According to r2SCAN+rVV10, the (101) face of CoNd2Sb4 (P-4m2, tetragonal) has a surface formation energy of 1.02 J/m2.

According to DFT-r2SCAN, Ru2Y3La2 (C2/c, monoclinic) has a volume per atom of 27.7 Å³/atom.

According to DFT-r2SCAN, Mo26Ge (Im-3m, cubic) (spin polarisation off) has a volumetric mass density of 10.14 g cm⁻³, an E_coh per atom of 5.57 eV per atom and an electronic DOS g(EF) of 0.515 per eV per atom.

Measurements on ZnP2 (P21/c) find a bulk modulus of 64.5 GPa (single crystal, ultrasonic velocities). According to DFT-r2SCAN, β-ZnP2 (P21/c) has a B0 of 76 GPa.